Simulation summary

r2SCAN+rVV10 predicts that MoH6 (space group #229) has a D_calc of 3.607 g/cc, an average nearest-neighbor distance ⟨d_NN⟩ of 0.998 Å, a cell parameter a of 4.545 Å and an avg. 1NN shell distance (H site) of 0.857 Å.
DFT-PBEsol gives Ni4Cd3Si3 (space group #6) (biaxially strained by +2.4% in the (100) plane, cell otherwise fixed) an average nearest-neighbor distance ⟨d_NN⟩ of 2.423 Å, a minimum first-shell distance around Cd of 2.621 Å and a maximum distance from Cd to its first-shell neighbors of 3.180 Å.
CHGNet 0.3.0 (machine-learned potential) predicts that antifluorite Rb2Se (space group #225) (external pressure of 2 GPa) has an average volume per atom of 39.8 Å³/atom. When Rb2Se (Fm-3m) at ambient pressure is measured, the volume is 42.97 Å³/atom (diffraction).
HSE06@PBE gives CsCl-type CsAu (space group #221) (uniaxial strain ε = -1.2% along [001]) a calculated direct band gap of 1.946 eV.
DFT-PBE predicts that ordered Ba0.5Sr0.5HfO3 (space group #123) ((110)-plane biaxial strain: -0.8%) has a hole effective mass m_h* harmonically averaged over directions of 1.153 m₀.
PBE+D3(BJ) predicts that GaAl2Sb3 (space group I-4m2) has an elastic stiffness coefficient c33 of 81.46 GPa and an elastic stiffness coefficient c44 of 38.73 GPa.
DFT-r2SCAN gives SnSi6C7 (space group R3m) (remark: doubtful: it includes the strain energy of another functional's geometry) a formation enthalpy of -0.11 eV/atom.
MACE-MPA-0 (machine-learned potential) predicts that ZrMoCN (space group #160) has a lowest optical phonon frequency at Γ (imaginary shown as negative) of 86.69 1/cm.
DFT-r2SCAN gives cubic perovskite BaFeO3 (FM) an average volume per atom of 12.4 Å³/atom. In experiments on BaFeO3 (R3m), the volume is 13.08 Å³/atom (293 K, diffraction).
DFT-PBEsol predicts that ordered Sn1.5Ge0.5SiN4 (space group #6) (remark: doubtful: it includes the strain energy of another functional's geometry) has a formation enthalpy of -0.30 eV/atom.
PBE+D3(BJ) predicts that rock-salt KCl has an average high-frequency dielectric constant of 2.345, an orientationally averaged refractive index in the long-wavelength limit of 1.532 and a birefringence (n_e − n_o) of 0.000. As measured, KCl (Fm-3m) has an electronic permittivity of 2.13 (rock-salt, square of optical refractive index) and a refractive index of 1.454 (at 10600 nm).
DFT-r2SCAN predicts that MoNbRe2 (space group #12) has a formation enthalpy of -0.09 eV/atom.
PET-MAD-S 1.6 (machine-learned potential) gives Ge5Si7 (space group #8) a modulus of rigidity (Hill average) of 50.91 GPa and a Young's modulus E in the Hill approximation of 126.0 GPa.
rVV10 gives SnZnTiTe4 (space group #160) a DOS near E_F (about ±0.2 eV) of 0.416 states/eV per atom, a spin polarization around the Fermi energy of 54.10 % and a maximum site-projected spin moment of 0.289 μB.
DFT-PBE predicts that La3ScBr3 (space group #221) has a formation enthalpy of -1.00 eV/atom.
DFT-PBEsol predicts that InI (space group #63) (uniaxial strain ε = +0.8% along [010]) has an average volume per atom of 34.8 Å³/atom. In experiments on unstrained InI (Cmcm), the volume is 37.35 Å³/atom (diffraction).